First-principles data

With PET-OMAD-S (machine-learned potential), we obtain for the (001) surface of NbPS (space group Immm) (18.0 Å film) a surface energy σ of 1.42 J/m². Calculations on CaO6PbSnSr (space group Cm) with PBE+D3(BJ) (remark: doubtful: the cell and its end members may not have kept one structure) yield a mixing enthalpy with respect to C2/m Sr2PbSnO6 and C2/m Ca2PbSnO6 of 4.047 meV atom⁻¹. With DFT (PBE), we obtain for Ba2AgAuBi2 (space group P-6m2) a unit cell dimension a of 4.992 angstrom, a unit-cell edge length c of 9.474 angstrom, a density of 8.100 g/cm^3, an average nearest-neighbor distance of 3.163 angstrom and a smallest interatomic separation of 2.882 angstrom. With optB88-vdW, we obtain for a nanosheet of HfS4Se2SnZr an alloy formation energy referenced to the corresponding HfZrSnSe6 and HfZrSnS6 sheets of -1.502 meV atom⁻¹. Calculations on a Pb atom occupying a Bi lattice site in BiLi3S3 (space group R3c) (12.5% Pb-doped) with HSEsol yield a calculated largest spacing between adjacent energy levels near the Fermi level of 2.297 eV, a calculated highest occupied to lowest unoccupied eigenvalue gap of 0.648 eV and a highest spin magnetic moment among all atomic sites of 0.185 μ_B. With DFT-LDA, we obtain for a nanosheet of BiSbSeTe2 (space group R3m) (number of layers: 3) a calculated minimum direct band gap of 0.236 eV. With DFT-LDA, we obtain for AlAs2Ga2P (0 1 0) (space group Imm2) (5.9-Å-thick slab) an electron affinity (EA) of 5.21 eV. Calculations on the (110) surface of Pt2Mo-type VNi2 (space group Immm) (10.3 Å film) with DFT (PBE) yield an E_vac − EF of 4.85 eV. Calculations on a nanosheet of MgO3Sn2 (space group Cmme) (1 ML) with PBE+D3(BJ) yield a ΔHf of -1.54 eV per atom. With DFT (PBE), we obtain for Y3Sc2In3N8 (space group Pm) a unit cell dimension a of 6.393 angstrom, a b-axis lattice constant of 3.687 angstrom and a unit-cell edge length c of 11.15 angstrom. Calculations on a neutral Sb vacancy defect (site 1 of 2) in AlAuO12Sb4 (space group P2/m) (supercell of 36 atoms) with r2SCAN+SOC yield an electronic DOS in a window of about ±0.4 eV centered on the Fermi energy of 0.158 states/eV per atom. With DFT (PBE), we obtain for Mo3Si8W (0 1 0) (space group Immm) (3.9-Å-thick slab) an E_vac − EF of 4.44 eV. With PBEsol+D3(BJ), we obtain for a nanosheet of β-indium monoselenide (1 ML) an electron affinity (EA) of 4.45 eV. Experiment gives InSe (layered, R3m) an electron affinity of 4.45 eV (few layers). Calculations on a neutral N vacancy defect in WC-type niobium nitride (supercell of 36 atoms) with DFT (PBE) yield an electronic DOS in a window of about ±0.4 eV centered on the Fermi energy of 0.233 states/eV per atom. With DFT (PBEsol), we obtain for a neutral Ga vacancy defect in AlGaPSb (space group R3m) (-2.25% biaxial epitaxial strain on (0001) (ordered-phase indexing), 28-atom simulation cell) a mean outward NN displacement Δr around the defect of -0.258 angstrom and a largest displacement magnitude among host-lattice atoms of 0.732 angstrom. With DFT (PBEsol), we obtain for silver aluminum telluride (space group I-42d) a volume per atom of 29.9 Å^3/atom. In experiments on AgAlTe2 (I-42d), the volume is 29.31 Å³/atom (diffraction). With DFT (PBEsol), we obtain for Al4N5Y (1 0 0) (space group C2/m) (4.3-Å-thick slab) an average nearest-neighbor distance of 1.861 angstrom, a z_max − z_min of the slab's atomic positions of 3.130 angstrom and a smallest interatomic separation of 1.805 angstrom. Calculations on a neutral F vacancy defect in FH2La (space group P6/mmm) (supercell of 32 atoms) with DFT (PBEsol) yield a total spin moment ms of the cell of 1 μ_B and a highest spin magnetic moment among all atomic sites of 0.045 μ_B. With HSE06@PBE, we obtain for a W atom occupying a Mo lattice site (site 1 of 4) in Mo4S3Se5 (space group P3m1) (site fraction 1/12) a calculated largest spacing between adjacent energy levels near the Fermi level of 0.729 eV and a calculated highest occupied to lowest unoccupied eigenvalue gap of 0.729 eV. Calculations on GeO4Ti (0 1 0) (space group Cmmm) (16.1-Å-thick slab) with DFT (PBEsol) yield an ionization potential of 7.63 eV. With r2SCAN meta-GGA, we obtain for a neutral H interstitial in beta-Si3N4 (space group P63/m) (28-atom cell, Si-rich) (remark: doubtful: it includes the strain energy of another functional's geometry) a defect formation energy of 4.21 eV. With MACE-MPA-0 (machine-learned potential), we obtain for a neutral Sn-on-Hf antisite in HfSnO4 (space group Cmmm) (24-atom cell, from the pure elements) a defect formation energy of 5.70 eV. Calculations on a nanosheet of HfPt2S6 (space group P-31m) (1 ML) with PBE+D3(BJ) yield a ΔHf of -0.70 eV per atom. Calculations on MgS3Zn2 (space group R3m) with DFT (PBEsol) yield a unit cell dimension a of 3.851 angstrom and a unit-cell edge length c of 28.45 angstrom. With MACE-MPA-0 (machine-learned potential), we obtain for C3O8Si (space group C2) a ΔHf of -1.47 eV per atom. With PBE+D3(BJ), we obtain for Cl substituting for Se (3-fold site) in Sb2Se3 (space group Pnma) (1 in 24) a unit cell dimension a of 11.60 angstrom, a b-axis lattice constant of 4.016 angstrom, a unit-cell edge length c of 11.34 angstrom, an average bond length at the dopant site (3 nearest neighbors) of 2.908 angstrom and a relative variation of the volume per atom of 0.296 %. Calculations on a nanosheet of Bi2BrClO2 (space group P21/m) (1 ML) with PBE+D3(BJ) yield a calculated minimum direct band gap of 2.665 eV. With DFT-LDA, we obtain for cubic gallium nitride (1 1 0) (9.7-Å-thick slab) an ionization potential of 6.09 eV. In the lab, GaN (P63mc) shows an ionisation energy of 7.5 eV (p-type; sum of electron affinity and band gap). With DFT (PBE), we obtain for AsGa4P3 (space group P-43m) a mixing enthalpy with respect to F-43m GaP and F-43m GaAs of 6.238 meV atom⁻¹. Calculations on FeZr2 (space group I4/mcm) with DFT-LDA yield an electronic DOS in a window of about ±0.2 eV centered on the Fermi energy of 1.014 states/eV per atom. Calculations on Sr2Pb2ZrSnTi2O12 (space group I4mm) with DFT (PBEsol) yield a density of 6.947 g/cm^3, an average nearest-neighbor distance of 2.093 angstrom, a unit cell dimension a of 5.651 angstrom, a unit-cell edge length c of 16.28 angstrom, an average bond length from Zr to its 5 closest atoms of 2.029 angstrom and an average bond length from Sn to its 5 closest atoms of 2.016 angstrom. Calculations on Co2Rh (space group P-3m1) with DFT (PBE) yield a ΔHf of 0.07 eV per atom.